| crystal | space group | system | theory | remark | result | experiment |
|---|---|---|---|---|---|---|
| tetragonal silver bismuth sulfide (AgBiS2) | #99 | - | MACE-MPA-0 (machine-learned potential) | - | volume 24.0 Å^3/atom | AgBiS2 (P-3m1): volume 22.79 Å³/atom (diffraction) |
| K2Au2SeS5 | C2 | - | BLYP | - | E_form -0.57 eV atom⁻¹ | - |
| monoclinic C18H8N4O2 | #14 | - | MACE-MPA-0+D3(BJ) (machine-learned potential) | doubtful: it relaxed to a cell whose proportions differ from the given one's by over 8%; without LO-TO splitting | highest phonon wavenumber at q = 0 (without LO–TO splitting) 3179 cm^-1 | - |
| rhombohedral Ga2N7Sc3Y2 | #160 | +2.4% biaxial strain in the (0001) plane, other dimensions held | SevenNet-l3i5 (machine-learned potential) | - | ΔE vs. the undeformed cell 18.45 meV/atom; average in-plane stress (tensile positive) 9.877 GPa | - |